DFT results

Compound & Space group & Case & Functional & Volume [Å³ per atom] & experiment \\
\hline
cubic BaTiO3 & Pm-3m & +1% uniaxial strain along [110] & PET-OMAD-S (machine-learned potential) & 12.6 & unstrained BaTiO3 (Pm-3m): volume 12.87 Å³/atom (diffraction) \\
Li₈CoS₆ & P6₃cm & - & GGA-PBE & 17.8 & - \\
ordered InP₀.₇₅As₀.₂₅ & R3m & +2% equibiaxial strain in (0001) & GGA-PBEsol & 26.8 & - \\
wadsleyite (dimagnesium silicate) & Imma & uniaxially strained by -1% along [001] & rigid-ion Morse (force field) & 9.8 & unstrained Mg2SiO4 (Imma): volume 9.63 Å³/atom (diffraction) \\